Calculated properties

At the DFT (r2SCAN) level, beta-dimagnesium silicide (-0.75% biaxial strain in the (001) plane) (remark: without LO-TO splitting) shows a top optical phonon of 293 cm⁻¹. Measurements on unstrained Mg2Si (Fm-3m) find a highest zone-centre phonon of 267 cm⁻¹ (at 300 K).
According to DFT-LDA, orthorhombic HInO₂ (Pmn2₁) has a volume of 9.5 Å³ per atom. When it is measured, the volume is 9.80 Å³/atom (diffraction).
According to DFT (PBEsol), half-Heusler magnesium silver antimonide (at 1.5 GPa) has a density of states within about 0.2 eV of the Fermi level of 0.158 states/eV per atom, a mean Fermi velocity of 7.224 10⁵ m/s, a shear modulus (Hill average) of 23.64 GPa, a Young's modulus (Hill average) of 64.13 GPa, an elastic constant C11 of 90.85 GPa and an elastic constant C12 of 66.30 GPa. Experiment gives MgAgSb (I-4c2) a Young's modulus of 55 GPa (polycrystal, nanostructure, indentation).
According to GW (G₀W₀@PBE), common salt has a calculated smallest direct gap of 8.087 eV. Measurements on it find a band gap of 9.0 eV (approximate value).